Calculated properties

Q: What does DFT (r2SCAN) give for LiMnH2 (space group P4/mmm)?
A: The volume is 8 Å³/atom.

Task: estimate the r2SCAN+rVV10 result for K2PdI2Br4 (space group I4/mmm).
Answer: density 4.30 g/cm³, energy above competing phases 33 meV/atom and cohesive energy 2.69 eV/atom

Q: What does DFT (PBE) give for SrPt3Al2 (space group P6/mmm)?
A: The volume is 19 Å³/atom.
When it is measured, the volume is 18.02 Å³/atom (293 K, diffraction).

Task: estimate the DFT (r2SCAN) result for V3O7 (space group C2).
Answer: volume 29 Å³/atom

Task: estimate the hybrid DFT (HSE06) result for Cs2CuSbSe4 (space group Fddd).
Answer: theoretical band gap 1.5 eV

Q: What does DFT (r2SCAN) give for La3WN5 (space group I4/mcm)?
A: The density is 7.82 g/cm³ and the cohesive energy is 6.29 eV/atom.

Q: What does hybrid DFT (HSE06) give for CrCl3 (space group R-3c)?
A: The theoretical band gap is 2.5 eV.
Experiment gives CrCl3 (monoclinic layered, C2/m) an optical gap of 3.1 eV (optical transmission).

Task: estimate the DFT (PBE) result for Hf2MoRe3 (space group P6_3/mmc).
Answer: magnetic moment 0.0 μB/atom

Q: What does hybrid DFT (HSE06) give for BaPb2Cl6 (space group P-62m)?
A: The theoretical band gap is 4.2 eV.

Q: What does DFT (r2SCAN) give for CdMn4Fe3O12 (space group Im-3)?
A: The largest atomic moment is 3.58 μB, the magnetisation is 0.00 T, the size of the spin polarisation at Fermi level is 100 % and the lead of parallel spins over the best other order is -92 meV per magnetic atom.

Task: estimate the hybrid DFT (HSE06) result for CsNbN2 (space group Fd-3m).
Answer: theoretical least direct gap 2.61 eV

Q: What does DFT (r2SCAN) give for LiPd (space group P-6m2)?
A: The bulk modulus is 88 GPa.

Q: What does r2SCAN+rVV10 give for Ti2SnS5 (space group C2/m)?
A: The volume is 22 Å³/atom.

Task: estimate the r2SCAN+rVV10 result for Ti2O2N (space group P-3m1) (remark: the magnetic order is undecided).
Answer: largest atomic moment 0.18 μB, magnetisation 0.13 T, size of the spin polarisation at Fermi level 10 % and lead of parallel spins over the best other order 0.0 meV per magnetic atom

Q: What does DFT (r2SCAN) give for CaRhIn (space group Pnma)?
A: The magnetic moment is 0.0 μB/atom.

Q: What does a Pourbaix diagram (r2SCAN, with tabulated energies of ions and oxides) give for HgIn2Se4 (space group I-4) (pH: 1, window: potential)?
A: The largest driving force to decompose in water at pH 1 from −0.7 to 0.7 V is 0.56 eV per atom, the largest share of its atoms other than O and H that dissolve or leave as gas at pH 1 from −0.7 to 0.7 V is 71 %, the volume of the solids with oxygen that it turns into where it is least stable at pH 1 from −0.7 to 0.7 V, over its own is 0.0, the lowest potential at which it is stable in water of pH 1 is -0.24 V and the highest potential at which it is stable in water of pH 1 is 0.15 V.

Task: estimate the r2SCAN+D4 result for S4I (space group P21).
Answer: formation energy 0.0 eV/atom

Task: estimate the DFT (PBE) result for Ta2AlB6 (space group P6/mmm).
Answer: volume 9 Å³/atom

Task: estimate the r2SCAN+rVV10 result for MgFeP (space group P4/nmm).
Answer: largest atomic moment 2.80 μB, magnetisation 0.00 T, size of the spin polarisation at Fermi level 0.0 % and lead of parallel spins over the best other order -17 meV per magnetic atom

Task: estimate the hybrid DFT (HSE06) result for Ca4P2O (space group I4/mmm).
Answer: theoretical least direct gap 2.29 eV

Task: estimate the DFT (r2SCAN) result for LiOsMoO6 (space group P-42_1m).
Answer: density 6.64 g/cm³, energy above competing phases 3 meV/atom and cohesive energy 5.38 eV/atom

Q: What does DFT (r2SCAN) give for CsBa2Ta3O10 (space group Amm2)?
A: The formation energy is -3.1 eV/atom.

Task: estimate the HSEsol result for BaMg5Sb4 (space group I-4m2).
Answer: theoretical band gap 1.1 eV

Q: What does HSEsol give for Rb3BAs2 (space group C2/c)?
A: The formation energy is -0.4 eV/atom.